Computed values

Task: estimate the HSE06 result for LaCo2B2 (space group Fddd).
Answer: calculated E_gap 0.00 eV
In experiments on LaCo2B2 (I4/mmm), the band gap is 0 eV (metallic, no gap).

Q: What does HSE06 give for LaRh2B2P (space group I4/mmm)?
A: The volume per atom is 14.9 Å³/atom.

Q: What does PBEsol give for V3Mo3Au2 (space group R32)?
A: The incompressibility is 234 GPa.

Q: What does PBEsol give for Sr2PtSe (space group P4/mmm) (remark: without LO-TO splitting)?
A: The highest optical phonon frequency at Γ is 157 cm⁻¹.

Q: What does LDA give for CsYS2O8 (space group P-3m1) (on the lattice of CsScS2O8)?
A: The calculated lowest direct bandgap is 5.065 eV.

Task: estimate the HSE03 result for Cu5AuGa2 (space group I4/mmm) (remark: doubtful: the cell and its end members may not have kept one structure).
Answer: mixing energy relative to Cu3Ga and Au3Ga in the Pm-3m structure -8.092 meV/atom

Task: estimate the optB88-vdW result for C15 LaCo2 (space group Fd-3m).
Answer: magnetic moment 0.06 μ_B/atom

Task: estimate the r²SCAN result for TiTaNb2 (space group F-43m) (on the lattice of TiTaW2).
Answer: mean density of states in a window of roughly ±0.2 eV centred on EF 1.588 states/eV per atom, Fermi velocity averaged over the Fermi surface 4.565 10⁵ m/s, Drude ħω_p (rms average over x, y and z) 8.349 eV and ⟨ρλ⟩ (orientational average) 3.887 10⁻¹⁶ Ω m²

Task: estimate the PBE0 result for B1 cadmium(II) sulfide (+1% uniaxial strain along [111], other dimensions held).
Answer: calculated lowest direct bandgap 3.104 eV
Experimentally, unstrained CdS (wurtzite, P63mc) has a band gap of 2.5 eV.

Q: What does HSE06 give for BaYF5 (space group P4/mmm) (-2.25% biaxial strain in the (001) plane, other dimensions held)?
A: The calculated E_gap is 8.78 eV.

Q: What does r²SCAN give for Ti2Ru3Sn (space group P-3m1)?
A: The direction-averaged hole mass mh (harmonic mean) is 0.295 mₑ.

Task: estimate the PBEsol result for NbRu3 (space group Pm-3m) (on the lattice of NbNi3).
Answer: minimum optical phonon frequency ω_min at the Γ point (imaginary modes negative) 220.4 cm⁻¹

Q: What does r²SCAN+rVV10 give for AgBSe2 (space group C2/c) (remark: doubtful: it relaxed to a cell whose proportions differ from the given one's by over 8%)?
A: The E_form is -0.09 eV/atom.

Q: What does MACE-MPA-0 (machine-learned potential) give for Ca2Fe3CoSi2P2 (space group C2)?
A: The incompressibility is 106 GPa.

Task: estimate the HISS result for Cs2PuCl6 (dicesium plutonium hexachloride) (space group P-3m1).
Answer: volume per atom 33.5 Å³/atom
As measured, Cs2PuCl6 (P-3m1) has a volume of 32.26 Å³/atom (diffraction).

Task: estimate the r²SCAN result for NiCu2Sn (space group Amm2).
Answer: E_form -0.02 eV/atom
In experiments on NiCu2Sn (alloy, Fm-3m), the formation enthalpy is -0.1461 eV/atom (298 K, tin solution drop calorimetry).

Q: What does GW (G₀W₀@PBEsol) give for SiBr4 (tetrabromosilane) (space group I-42m) (at 1 GPa)?
A: The calculated E_gap is 6.63 eV.

Q: What does HSE06 give for NaSr2LaSe4 (space group P2/m) (-1.5% biaxial strain in the (001) plane)?
A: The calculated E_gap is 2.20 eV.

Q: What does PBEsol give for rhombohedral barium titanium oxide?
A: The minimum optical phonon frequency ω_min at the Γ point (imaginary modes negative) is 163.4 cm⁻¹, the directionally averaged lattice thermal conductivity κL at 300 K is 6.171 W m-1 K-1, the in-plane (⊥ c) lattice thermal conductivity at 300 K is 6.339 W m-1 K-1, the c-axis lattice thermal conductivity at 300 K is 5.835 W m-1 K-1 and the average lattice thermal conductivity of the isotopically pure crystal at 300 K is 6.194 W m-1 K-1.
In experiments on BaTiO3 (P4mm), the thermal conductivity is 6.2 W/(m K) (300 K), the thermal conductivity is 3.9 W/(m K) (single crystal, in the basal plane, 295 K, frequency-domain thermoreflectance) and the thermal conductivity is 2.6 W/(m K) (single crystal, along c, 295 K, frequency-domain thermoreflectance).

Task: estimate the LDA result for CoCu (space group Pm-3m).
Answer: volume per atom 10.5 Å³/atom

Task: estimate the LDA result for Ga2AlN2P (space group Imm2) (+1.6% biaxial strain in the (001) plane).
Answer: calculated E_gap 0.24 eV

Q: What does LDA give for Hf2SnS4TeSe (space group Cm) (+3.38% shear strain between [100] and [010])?
A: The mean density of states in a window of roughly ±0.2 eV centred on EF is 0.230 states/eV per atom, the strain energy Es is 0.984 meV/atom and the shear stress is 0.388 GPa.

Q: What does r²SCAN+rVV10 give for Fe5Ir (space group C2/m)?
A: The magnetic moment is 2.43 μ_B/atom.

Q: What does PBEsol give for NaPtPS4 (space group I4/mcm)?
A: The direction-averaged hole mass mh (harmonic mean) is 1.359 mₑ, the G_VRH is 13.33 GPa, the Young's modulus (Voigt–Reuss–Hill average) is 33.66 GPa, the C11 is 24.12 GPa, the C12 is 11.87 GPa and the C13 is 8.97 GPa.

Task: estimate the PBEsol result for HfZrPd2 (space group Pmmm) (on the lattice of HfZrAu2).
Answer: calculated E_gap 0.00 eV

Task: estimate the r²SCAN result for Hf4SSe7 (space group P3m1).
Answer: direction-averaged hole mass mh (harmonic mean) 0.289 mₑ

Task: estimate the HSE06 result for Ba2RuInO6 (space group Fm-3m) (remark: not the ground state; without LO-TO splitting).
Answer: highest optical phonon frequency at Γ 785 cm⁻¹

Q: What does SevenNet-l3i5 (machine-learned potential) give for B3AlP3As (space group Amm2) (at 1.5 GPa)?
A: The volume per atom is 13.6 Å³/atom.

Q: What does r²SCAN give for Ag2MgHgF6 (space group R-3)?
A: The volume per atom is 13.7 Å³/atom.

Q: What does PBEsol give for Ca3SeC3 (space group Cmmm)?
A: The volume per atom is 20.6 Å³/atom.

Task: estimate the r²SCAN result for Ta3Mo3Sb2 (space group R32) (on the lattice of V3Mo3Sb2).
Answer: mean density of states in a window of roughly ±0.2 eV centred on EF 0.436 states/eV per atom

Task: estimate the PBEsol result for Cu2InGaS4 (space group I-4) (+0.75% uniaxial strain along [110]).
Answer: strain energy Es 0.295 meV/atom and σ_uniaxial (tensile > 0) 0.647 GPa